DFT results

[LDA] 2H-MoTe₂: volume = 23.7 Å^3/atom; vs expt.: volume 24.96 Å³/atom (diffraction)
[PET-MAD-S 1.6 (machine-learned potential)] cubic LiZrIr₂ (Fm3̄m), under an applied pressure of 2 GPa: volume = 15.1 Å^3/atom
[GGA-PBE] rhombohedral Ge₃Si₃N₈ (R3̄m), biaxially strained by +0.5% in the (0001) plane: volume = 9.4 Å^3/atom
[GGA-PBEsol] Pb5C4Ge (P3m1): volume = 20.7 Å^3/atom
[GGA-PBE] Zr2CN (P4/mmm), +3% uniaxial strain along [001]: volume = 12.8 Å^3/atom
[GGA-PBE] rhombohedral K₂Br₃ (R3̄c): volume = 38.6 Å^3/atom
[GGA-PBE] Cs2CuAlI6 (P4/mmm): volume = 39.2 Å^3/atom
[PET-OMat-S (machine-learned potential)] cubic LiRuIn₂ (Fm3̄m): volume = 17.4 Å^3/atom; vs expt.: volume 16.69 Å³/atom (diffraction)